Computed values

Ge1 Li4 Mg1 O4 in C2/m | DFT (PBEsol) | unit-cell parameter a: 11.35 Å | lattice parameter b: 3.023 Å | unit-cell parameter c: 5.601 Å | D_calc: 3.371 g/cm3 | avg. NN distance r_NN: 1.970 Å | angle β between the conventional lattice vectors a and c: 104.7 degrees
KDyS2 in R-3m | DFT (PBE) | volume per atom: 26.3 Å³ per atom; vs expt.: volume 25.68 Å³/atom (294 K, diffraction)
Ba2 O6 Ru1 Ti1 in P4/mmm, +1% isotropic strain within the (100) plane | DFT (PBE) | volume per atom: 13.3 Å³ per atom
Cd2 S3 Zn1 in I-4m2, uniaxial strain ε = +3% along [100] | MACE-MPA-0 (machine-learned potential) | volume per atom: 24.3 Å³ per atom